DFT results

crystal & space group & case & functional & remark & result & experiment \\
\hline
C$_4$HfSiZr$_2$ & P3m1 & (11-20)-oriented surface, film 8.6 angstroms in thickness & vdW-DF2 & - & ionization potential 3.77 eV & - \\
Al6P5Sb & C2 & - & DFT-PBEsol & - & Hill shear modulus 42.12 GPa; Young's modulus (Voigt–Reuss–Hill average) 107.4 GPa; Poisson's ratio (Voigt–Reuss–Hill average) 0.275; empirical-model Hv 6.360 GPa; speed of sound (longitudinal, polycrystalline) 6.969 km/s & - \\
ClCs$_2$HO & - & slab cut parallel to the (010) plane, approximately 9 Å thick, indexed in the ordered unit cell, with K on the outermost Cs sites & hybrid DFT (HSE06) & - & computed band gap E$_g$ 4.70 eV & - \\
CrSe$_4$SnZn & Imma & Ge replacing Sn (Ge$_{\mathrm{Sn}}$), site fraction 1/4 & hybrid DFT (HSE06) & - & substitution energy 0.19 eV & - \\
ClO$_4$Sb$_3$ & P2/c & neutral vacant Sb site (Va$_{\mathrm{Sb}}$) (3-fold site), periodic cell with 32 atoms & DD-RSH-CAM & - & computed ε(lowest unoccupied) − ε(highest occupied) 2.049 eV; total spin magnetic moment of the cell 1 Bohr magnetons; largest on-site spin moment 0.154 Bohr magnetons & - \\
Ti4AgAl5 & P4/mmm & (110) surface, 6.0 Å film & r2SCAN+D3(BJ) & - & work function φ 4.18 eV & - \\
CrCs$_4$Te$_4$ & I-42m & (110)-oriented surface, film 5.3 angstroms in thickness & hybrid DFT (HSE06) & doubtful: the step to a band edge, which was taken from another method's bands, may not hold here & computed band gap E$_g$ 0.98 eV & - \\
C$_8$Ta$_5$Ti$_3$ & R3m & - & MACE-MPA-0 (machine-learned potential) & - & elastic tensor component C$_{44}$ 237.7 GPa; Poisson's ratio (Voigt–Reuss–Hill average) 0.232 & - \\
CaY2Te3 & P-3m1 & - & DFT (r2SCAN) & - & unit-cell parameter a 4.415 Å; unit-cell edge length c 10.75 Å & - \\
Cu$_3$Ga$_2$Sc & P6$_3$/mmc & - & DFT (r2SCAN) & - & density of states within about 0.4 eV of the Fermi energy 0.345 states/eV per atom & - \\
ordered Nb$_3$Mo$_{0.5}$W$_{0.5}$ & Cmmm & - & SevenNet-l3i5 (machine-learned potential) & - & V/N 17.8 Å³ per atom & - \\
B$_2$Hf$_2$Mn & P4/mbm & (101)-oriented surface, film 7.3 angstroms in thickness & DFT-PBEsol & - & surface energy σ 3.44 J/m^2 & - \\
B$_2$IrLaRu & I-4m2 & (100)-oriented surface, film 3.9 angstroms in thickness & DFT-PBEsol & - & surface energy σ 2.21 J/m^2 & - \\
Ir$_3$Pt$_3$Rh$_2$ & C222 & - & SCAN+rVV10 & - & density of states within about 0.4 eV of the Fermi energy 1.101 states/eV per atom; enthalpy of mixing ΔH$_{mix}$ from the I4/mmm end members RhPt$_3$ and RhIr$_3$ 38.46 meV atom⁻¹ & - \\
CuMg$_5$ & - & slab cut parallel to the (10-10) plane, approximately 9 Å in thickness, {11-20}-oriented in the parent hexagonal frame, indium in place of the outermost magnesium & sX-LDA & - & density of states within about 0.2 eV of the Fermi energy 0.303 states/eV per atom & - \\
ordered Hf$_2$Ge$_{0.5}$Si$_{0.5}$ & I422 & (100)-oriented surface, film 9.8 angstroms in thickness & DFT (r2SCAN) & - & mean nearest-neighbour distance 2.700 Å; film thickness measured between the outermost atomic centers 8.280 Å; shortest interatomic distance 2.613 Å & - \\
DyO$_2$Rb & R-3m & Ca replacing Dy (Ca$_{\mathrm{Dy}}$), site fraction 1/7 & DFT-PBEsol & - & density of states within about 0.4 eV of the Fermi energy 0.954 states/eV per atom; DOS spin polarization near E$_F$ -100 %; total spin magnetic moment of the cell 31 Bohr magnetons; largest on-site spin moment 4.909 Bohr magnetons & - \\
GePdS$_3$ & - & two-dimensional structure & HSE03 & doubtful: this method may have relaxed the cell to another structure than the given one & conduction band minimum below the vacuum level 4.36 eV & - \\
CoMn$_2$O$_6$ & - & neutral vacant O site (Va$_{\mathrm{O}}$) (next to 1 Co and 2 Mn) in a sheet, periodic cell with 27 atoms & HISS & not the ground state; doubtful: the cell's symmetry or starting geometry may have kept it from a lower structure & computed largest eigenvalue gap in the neighborhood of the Fermi level 2.758 eV; computed ε(lowest unoccupied) − ε(highest occupied) 2.758 eV & - \\
Cs2In2As2O & C2/m & - & MS-PBEl & doubtful: it includes the strain energy of another functional's geometry & formation energy per atom -0.74 eV per atom & - \\
CsH2AsO4 & Fdd2 & Cl substituting for O (site 1 of 2), 1 in 16 & hybrid DFT (HSE06) & - & unit-cell parameter a 11.83 Å; lattice parameter b 11.65 Å; unit-cell edge length c 8.132 Å; avg. dopant–NN distance 1.979 Å; per-atom volume change ΔV/V$_0$ 6.754 % & - \\
CNNb$_2$Ta$_2$ & P3m1 & (11-20)-oriented surface, film 7.8 angstroms in thickness & PET-MAD-S 1.6 (machine-learned potential) & - & surface energy σ 3.25 J/m^2 & - \\
Au6Cu5In & - & (001) film, about 13 Å thick ({110} on the underlying cubic axes), with Pt for the outermost Au & WC & - & density of states within about 0.2 eV of the Fermi energy 0.338 states/eV per atom & - \\
Ba4PdAu & C2/c & (001) surface, 12.7 Å film & HISS & - & work function φ 2.35 eV & - \\
calcium molybdate & I4$_1$/amd & - & r2SCAN0 & - & computed largest eigenvalue gap in the neighborhood of the Fermi level 6.492 eV; computed ε(lowest unoccupied) − ε(highest occupied) 6.492 eV & CaMoO4 (I41/a): band gap 4.76 eV (single crystal, optical absorption edge) \\
Ir$_2$Si & Pnma & Ga replacing Si (Ga$_{\mathrm{Si}}$), site fraction 1/8 & DFT-PBEsol & - & density of states within about 0.4 eV of the Fermi energy 0.475 states/eV per atom & - \\
C$_5$Mo$_4$SiW$_2$ & P3m1 & Ga replacing Si (Ga$_{\mathrm{Si}}$), site fraction 1/4 & PET-OMat-S (machine-learned potential) & - & substitution energy 0.31 eV & - \\
ordered In$_{0.75}$Ga$_{0.25}$Se & Pm & two-dimensional structure, 2 monolayers & SevenNet-0+D3(BJ) (machine-learned potential) & - & energy of cleavage 0.30 J/m^2 & - \\
F$_3$PdTl & Pm-3m & Hg replacing Tl (Hg$_{\mathrm{Tl}}$), site fraction 1/8 & hybrid DFT (HSE06) & doubtful & substitution energy 2.21 eV & - \\
Hf$_3$NbV$_8$ & Cm & neutral vacant vanadium site (Va$_{\mathrm{V}}$) (site 2 of 4), periodic cell with 36 atoms & hybrid DFT (HSE06) & - & density of states within about 0.4 eV of the Fermi energy 1.058 states/eV per atom & - \\
CaFeOSe & Pnma & neutral vacant Fe site (Va$_{\mathrm{Fe}}$), periodic cell with 32 atoms & DFT (r2SCAN) & - & mean outward relaxation of the nearest neighbours around the defect 0.274 Å; maximum atomic displacement in the host lattice 0.364 Å & - \\
Ca$_4$Ir & I4$_1$/amd & (001)-oriented surface, film 4.0 angstroms in thickness & DFT (r2SCAN) & - & computed band gap E$_g$ 0.00 eV & - \\